First-principles data

r²SCAN gives YInAlGaO$_6$ [R3] (under biaxial strain of -0.5% in the (0001) plane) a theoretical E$_g$ of 3.54 eV.

GGA-PBEsol gives a two-dimensional structure of tin platinum selenide SnPtSe$_4$ (biaxial strain ε$_∥$ = +0.75%) a ⟨d$_{NN}$⟩ of 2.544 Å, a vertical distance between the top and bottom atoms of 2.975 Å, a distance from platinum to the closest atom in its first coordination shell of 2.512 Å and a maximum first-shell bond length around platinum of 2.515 Å.

GGA-PBE predicts that ScGa2AlN4 [P3m1] (+2.4% biaxial strain in the (0001) plane) has a V/N of 12.6 Å³ per atom.

r²SCAN predicts that a two-dimensional structure of AgCrP$_2$Se$_6$ has a theoretical E$_g$ of 1.15 eV.

GGA-PBEsol predicts that L12 Pd$_3$Fe [Pm-3m] has an electronic DOS in a window of about ±0.2 eV centered on the Fermi energy of 0.903 states/eV per atom, a ⟨v$_F$⟩ of 3.009 10⁵ m/s, a spin polarization P close to the Fermi level of -45.99 %, a Hill shear modulus of 79.08 GPa, an E$_{Hill}$ of 209.6 GPa and a second-order elastic constant C$_{11}$ of 265.0 GPa. Measurements on Pd3Fe (Pm-3m) find a C11 of 206 GPa (L12 ordered (Cu3Au type), 80 K).

LDA gives a two-dimensional structure of tin oxide SnO a unit cell dimension a of 3.731 Å, a ⟨d$_{NN}$⟩ of 2.204 Å and a vertical distance between the top and bottom atoms of 2.346 Å.

LDA predicts that ordered K$_{0.5}$Rb$_{0.5}$Au [Fm-3m] has a theoretical E$_g$ of 0.00 eV.

GGA-PBE gives ordered W$_{0.5}$Mo$_{0.5}$N [P3m1] (+3.6% [11-20] uniaxial strain) a V/N of 10.4 Å³ per atom.

GGA-PBEsol gives CdZn2O3 [Imm2] (+1.5% biaxial strain in the (001) plane) a ΔE vs. the undeformed cell of 1.318 meV/atom and an average of the two in-plane principal stresses (tension taken as positive) of 1.058 GPa.

PET-MAD-S 1.6 (machine-learned potential) gives the hafnium tungsten carbide HfWC$_2$ [P4/mmm] (fixed HfTaC$_2$ cell) a bulk modulus B of 228 GPa.

GGA-PBEsol gives TiTaW2Mo4 [P4/mmm] a bulk modulus B of 263 GPa.

PW91 gives zinc-blende GaP [F-43m] a static dielectric constant of 12.9. In experiments on it, the static permittivity is 11.1 (zincblende, 298 K).

MACE-MPA-0 (machine-learned potential) predicts that rock-salt RbCl [Fm-3m] has a V/N of 37.0 Å³ per atom. Experimentally, it has a volume of 35.60 Å³/atom (diffraction).

r²SCAN gives the indium nickel fluoride In$_2$NiF$_5$ [Cmcm] a total magnetic moment per atom of 0.00 μ_B/atom.

PBEsol+D3 predicts that NaCuH$_2$O$_2$ [C2] (remark: doubtful: it includes the strain energy of another functional's geometry) has an E$_f$ of -0.99 eV/atom.

GW (G0W0 from PBE) gives zinc-blende CuCl [F-43m] (-2% uniaxial strain along [001]) a theoretical E$_g$ of 1.67 eV. Experimentally, unstrained CuCl (F-43m) has a band gap of 3.4 eV.

MACE-MPA-0+D3(BJ) (machine-learned potential) predicts that the sodium bismuth zirconium oxide NaBiZr$_2$O$_6$ [P4mm] (remark: without LO-TO splitting) has a highest phonon wavenumber at q = 0 (without LO–TO splitting) of 748 cm^-1.

GGA-PBE predicts that WRuCuAl [Pmmm] (at 7.5 GPa) has an electronic DOS in a window of about ±0.2 eV centered on the Fermi energy of 0.469 states/eV per atom and a ⟨v$_F$⟩ of 5.101 10⁵ m/s.

r²SCAN predicts that dyscrasite (Ag$_3$Sb) [Pmm2] (uniaxial ε_[100] = +1.6%, ε$_⊥$ = 0) has a theoretical E$_g$ of 0.00 eV. Experiment gives unstrained Ag3Sb (phase not stated) a band gap of 0 eV (metallic, no gap).

r²SCAN predicts that a two-dimensional structure of ordered InTa$_{0.5}$Nb$_{0.5}$P$_2$I$_2$ (remark: doubtful: it includes the strain energy of another functional's geometry) has an E$_f$ of -0.32 eV/atom.

TPSS gives the zinc telluride ZnTe [Cmcm] an electronic DOS in a window of about ±0.4 eV centered on the Fermi energy of 0.262 states/eV per atom.

PBE+rVV10L predicts that AlB3N4 [Pmm2] has a theoretical E$_g$ of 2.35 eV.

LDA (VWN) gives ω-Ta (remark: doubtful: the average over energy may be far from the value at the Fermi level itself, and can even change the other way) an electronic DOS in a window of about ±0.2 eV centered on the Fermi energy of 1.036 states/eV per atom.

GGA-PBE predicts that ordered In$_{0.5}$Ga$_{0.5}$FeO$_3$ [P-3m1] (under biaxial strain of -1.5% in the (10-10) plane) has a V/N of 11.0 Å³ per atom.